Calculated properties

Task: estimate the PET-MAD-S 1.6 (machine-learned potential) result for BeSe$_2$ (Pnnm, orthorhombic).
Answer: cell volume per atom 17.8 Å³/atom

Task: estimate the r2SCAN result for PbMgS2 (I-42d).
Answer: density 4.349 g/cc, average nearest-neighbour interatomic distance 2.554 Å, unit cell dimension a 6.300 Å, c lattice constant 11.38 Å and average distance from the Mg site to its 4 nearest neighbors 2.451 Å

Task: estimate the r2SCAN result for a sheet of CdBr2.
Answer: electron effective mass m* 0.39 mₑ

Q: What does SCAN0 give for ordered In$_{0.75}$Al$_{0.25}$Sb (Pmm2, orthorhombic) (remark: doubtful: it includes the strain energy of another functional's geometry)?
A: The energy relative to the ordered I$\bar{4}$2m structure is 2.738 meV/atom.

Task: estimate the SG4 result for CaHgSn (P6$_3$/mmc, hexagonal) (at the lattice parameters of CaZnSn).
Answer: computed E$_g$ 0.00 eV

Task: estimate the r2SCAN result for cotunnite hafnium oxide.
Answer: cell volume per atom 9.8 Å³/atom
In the lab, HfO2 (P21/c) shows a volume of 11.53 Å³/atom (diffraction).

Q: What does r²SCAN+rVV10 give for HfMo$_3$Se$_2$Te$_6$ (P3m1, trigonal)?
A: The cell volume per atom is 25.6 Å³/atom.

Task: estimate the PET-OMat-S (machine-learned potential) result for Cu$_3$NbS$_3$Se (R3m, rhombohedral).
Answer: bulk elastic modulus 39 GPa

Q: What does PET-OMat-S (machine-learned potential) give for Ca$_2$Fe$_2$Pb$_2$C (C2/m, monoclinic)?
A: The bulk elastic modulus is 49 GPa.

Task: estimate the MACE-MPA-0 (machine-learned potential) result for LiZn$_2$ScO$_4$ (Aem2, orthorhombic).
Answer: heat of formation -2.27 eV per atom

Task: estimate the r2SCAN result for ZnSnCl6 (R-3) (-1.5% biaxial strain in the (0001) plane).
Answer: cell volume per atom 22.6 Å³/atom

Task: estimate the PBEsol result for AuGaCl4 (I-4).
Answer: electron effective mass m* 0.44 mₑ